Calculated properties

- LiAuGa₂ (space group Fm3̄m): SevenNet-0 (machine-learned potential) elastic constant C11 54.24 GPa, elastic constant C12 59.87 GPa, elastic constant C44 10.71 GPa
- Zr₂Y (space group R3̄m): GGA-PBE density of states within about 0.2 eV of the Fermi energy 1.359 states/eV per atom, ⟨vF⟩ 2.774 10⁵ m/s
- DyNd4Ni6Pb11 (space group Cmmm): GGA-PBE average volume per atom 24.0 Å³ per atom
- inverse perovskite LiBaF₃, +4.5% shear strain between [110] and [001]: HSE06@PBE calculated lowest direct bandgap 8.784 eV [experiment: unstrained LiBaF3 (Pm-3m): optical gap 10.08 eV (single crystal, VUV absorption edge)]
- AlBN2 (space group P3m1), -2.4% biaxial strain in the (0001) plane, other dimensions held: SevenNet-l3i5 (machine-learned potential) total energy per atom referenced to zero strain 17.95 meV/atom, average in-plane stress (tensile positive) -15.23 GPa
- MnRh (space group Pm3̄m), +1% biaxial strain in the (001) plane: revPBE average volume per atom 14.4 Å³ per atom [experiment: unstrained MnRh (Pm-3m): volume 14.10 Å³/atom (diffraction)]
- ScAlO3 (space group R-3c): GGA-PBEsol calculated E_gap 3.96 eV
- CuBiF4 (space group R-3m), at 10 GPa: GGA-PBE (remark: doubtful) directionally averaged hole effective mass (harmonic mean) 5.529 m_0
- Mn2ZnS3 (space group C2/m), C2/m order: r²SCAN (remark: not the ground state; doubtful: it includes the strain energy of another functional's geometry) energy relative to the ordered Immm structure -15.57 meV/atom
- InGaScAlS6 (space group R3): GGA-PBE CBM effective mass 0.40 m_0
- Ni2In-type Rb₂S (space group P6₃/mmc): GW (G₀W₀@PBE) calculated E_gap 3.78 eV
- HfGeO4 (space group Cmmm), -2.4% biaxial strain in the (010) plane, other dimensions held: LDA calculated lowest direct bandgap 1.847 eV
- HfTiN2 (space group P4/mmm), at 7.5 GPa: WC density of states within about 0.2 eV of the Fermi energy 0.379 states/eV per atom, ⟨vF⟩ 7.871 10⁵ m/s
- BaGeF₆ (space group R3̄m), +2.4% biaxial strain in the (0001) plane, other dimensions held: MACE-MPA-0 (machine-learned potential) (remark: without LO-TO splitting) highest Γ-point phonon frequency 569 1/cm
- LaScO₃ (space group C2/m): PW91 CBM effective mass 1.08 m_0
- brookite TiO₂ (space group Pbca), -1.6% biaxial strain in the (010) plane: Buckingham (force field) total energy per atom referenced to zero strain 3.445 meV/atom, average in-plane stress (tensile positive) -3.353 GPa